{"formula": "CdLi2Se4Si", "sg": "I-42m", "xc": "r2SCAN", "arithmetic mean of the Voigt and Reuss shear moduli [GPa]": 16.88, "Young's modulus (Voigt–Reuss–Hill average) [GPa]": 44.21, "elastic constant C11 [GPa]": 59.06, "elastic constant C12 [GPa]": 37.83, "elastic constant C13 [GPa]": 28.86, "elastic constant C33 [GPa]": 45.99}
{"formula": "Br6PbRb4", "sg": "R-3c", "xc": "HSE06", "cell parameter a [Å]": 13.53, "length of lattice vector c [Å]": 16.68, "expt.": "a = 13.329, c = 16.478 Å (diffraction)"}
{"formula": "GaIn3Zr12", "sg": "P4/mmm", "case": "neutral Zr-site vacancy (V_Zr) (site 2 of 5), 32-atom cell, from the pure elements", "xc": "r2SCAN", "E_form [eV]": 1.5}
{"formula": "Rh2Y2Zn", "sg": "C2/c", "case": "(010) surface, 8.0 Å film", "xc": "WC", "DOS within ~0.2 eV of EF [states/eV per atom]": 0.579}
{"formula": "Cu3Sn", "sg": "P63/mmc", "case": "Re dopant on a Cu site (Re_Cu), 1 in 18", "xc": "HSE06", "substitution energy [eV]": 2.1}
{"formula": "HfS2Cl2", "case": "sheet", "xc": "WC", "CBM depth below vacuum [eV]": 4.4}
{"formula": "CuNi2", "sg": "C2/c", "case": "(001) surface, 4.0 Å film", "xc": "PBEsol", "work function Φ [eV]": 5.1}
{"formula": "Al8CuMoTa", "sg": "Cm", "case": "neutral Al-site vacancy (V_Al) (next to 8 Al, 2 Cu and 2 Ta), 33-atom cell, from the pure elements", "xc": "MACE-MPA-0 (machine-learned potential)", "E_form [eV]": 1.2}
{"formula": "CaGeSr", "sg": "F-43m", "xc": "r2SCAN", "cell parameter a [Å]": 7.424, "ρ [g/cm^3]": 3.252, "mean nearest-neighbor separation [Å]": 3.214, "minimum distance between any two atoms [Å]": 3.214}
{"formula": "Ga3InSSe3", "case": "Zn dopant on a Ga site (Zn_Ga) (next to 1 In, 1 S and 2 Se) in a sheet, 1 in 12", "xc": "r2SCAN+rVV10", "remark": "doubtful", "ionization potential (IP) [eV]": 5.9}
{"formula": "As2CuYb", "sg": "P4/nmm", "case": "(100) surface, 5.8 Å film", "xc": "r2SCAN+SOC", "DOS within ~0.2 eV of EF [states/eV per atom]": 2.339}
{"formula": "RhTi", "sg": "Cmcm", "case": "(010) surface, 9.3 Å film", "xc": "HSE06", "DOS within ~0.2 eV of EF [states/eV per atom]": 0.409}